Simulation summary

GGA-PBEsol run on tetragonal Ge2PbSi (space group P-4m2) finished: DOS within ~0.4 eV of E_F = 0.147 states/eV per atom
GGA-PBE run on MgCo2O3 (space group Imm2) (remark: not the ground state) finished: cell volume per atom = 12 Å³/atom
GGA-PBE run on AuLaTe2 (space group R-3m) finished: calculated band gap = 0.8 eV
GW (G0W0@PBE) run on rhombohedral AlN2Sc (space group R-3m), +2% biaxial strain parallel to (11-20) finished: calculated band gap = 2.0 eV
GGA-PBEsol run on hexagonal AgPt (space group P-6m2) finished: length of lattice vector a = 2.757 Å, c-axis lattice parameter = 4.754 Å, ρ = 16.07 g/cm3, avg. NN distance r_NN = 2.757 Å, minimum first-shell distance around Pt = 2.757 Å, longest Pt–neighbour distance in the first coordination sphere = 2.861 Å
PET-OMat-S (machine-learned potential) run on Y3Sc3FeSb2 (space group Amm2) finished: lowest Γ-point phonon frequency excluding acoustic modes (imaginary reported as negative) = 66.48 cm-1
GGA-PBEsol run on rhombohedral BiLi2O6V (space group R3), +2% biaxial strain parallel to (0001) finished: lattice strain perpendicular to the (0001) planes = -0.588 %
GGA-PBEsol run on rock salt titanium nitride, under uniaxial strain of +1% in the [001] direction finished: cell volume per atom = 9 Å³/atom [lab value: unstrained TiN (Fm-3m): volume 9.51 Å³/atom (diffraction)]
GGA-PBEsol run on orthorhombic NaO6YZr2 (space group Pmm2) finished: cell volume per atom = 15 Å³/atom
GGA-PBE run on Al6PAs3Sb2 (space group P3m1), at 2 GPa finished: calculated band gap = 0.4 eV
DFT-LDA run on GaSe, sheet finished: conduction band minimum below the vacuum level = 3.9 eV
GGA-PBEsol run on monoclinic La5N4Sb (space group C2/m), -1.5% biaxial strain parallel to (010) finished: length of lattice vector a = 12.12 Å, unit cell dimension b = 3.725 Å, c-axis lattice parameter = 10.71 Å, ρ = 6.722 g/cm3, avg. NN distance r_NN = 2.536 Å, minimum first-shell distance around N = 2.388 Å